DFT results

At the MS-B86bl level, ordered Hf0.5Zr1.5Pd [P4mm, no. 99] (at a pressure of 2 GPa) shows a D(E) averaged from about 0.2 eV below to about 0.2 eV above E_F of 0.661 states/eV per atom.
At the GGA-PBEsol level, TiCr2 [Fd-3m] (+3% biaxial strain in the (001) plane) shows a volume per atom of 13.3 Å³ per atom. Experimentally, unstrained TiCr2 (P63/mmc) has a volume of 14.05 Å³/atom (diffraction).
According to r²SCAN, Mg2Zn3SSe4 [R3m] has a frequency of the lowest Γ-point optical mode (negative values denote imaginary frequencies) of 32.71 1/cm, an average κ_L at 300 K of 11.65 W/m·K, a κ_L (⊥ c, 300 K) of 13.57 W/m·K and a mean phonon thermal conductivity κ_ph at 300 K, excluding phonon-isotope scattering of 12.27 W/m·K.
At the HSE03 level, RbNaCdS2 [I-4m2] shows a calculated min. direct gap of 2.358 eV.
At the r²SCAN+SOC level, Ti2Nb4C3 (titanium niobium carbide) [P-3m1, no. 164] shows a D(E) averaged from about 0.2 eV below to about 0.2 eV above E_F of 0.816 states/eV per atom.
According to GGA-PBEsol, La2ScRhZn2 intermetallic [I4/mmm, no. 139] (remark: doubtful: the cell and its end members may not have kept one structure) has a mixing energy relative to Sc3RhZn2 and La3RhZn2 in the P4/mmm structure of 65.48 meV/atom.
At the GGA-PBEsol level, Cr2PtAu5 [I4/mmm] shows a calculated band gap of 0.00 eV.
At the GGA-PBEsol level, RhIrAl2 [Fm-3m] shows an enthalpy of formation of -1.01 eV atom⁻¹.
At the HSE level, ordered Mg0.25Cd0.75Te [P3m1, no. 156] shows a volume per atom of 35.0 Å³ per atom.
According to GGA-PBEsol, D022 NbAl3 [I4/mmm] (-1.5% uniaxial strain along [100]) has a volume per atom of 15.5 Å³ per atom.
At the GW (G0W0@r²SCAN) level, scheelite-type CaMoO4 [I41/a] shows a calculated band gap of 5.53 eV. As measured, it has a band gap of 4.5 eV (tetragonal scheelite, single crystal, optical absorption).
According to r²SCAN, MnCd3Se4 (manganese cadmium selenide) [P-42m, no. 111] has a largest atomic spin magnetic moment of 4.443 μ_B.
At the GGA-PBEsol level, CdSrOTe [P63mc, no. 186] shows a B_0 of 47 GPa.
According to HISS, CuGePS [R3m] has a frequency of the lowest Γ-point optical mode (negative values denote imaginary frequencies) of 81.04 1/cm.
According to AM05, CsSnH [Ama2] has an orientationally averaged effective hole mass (harmonic average) of 1.859 m₀, a G_Hill of 6.17 GPa, a Young's modulus (Voigt–Reuss–Hill average) of 15.64 GPa, a Hill-averaged Poisson ratio of 0.268 and a longitudinal sound speed in the polycrystalline material of 2.177 km/s.
At the AM05 level, Ca3MgCuAg intermetallic [I4/mmm, no. 139] (remark: doubtful: it includes the strain energy of another functional's geometry) shows an enthalpy of formation of -0.09 eV atom⁻¹.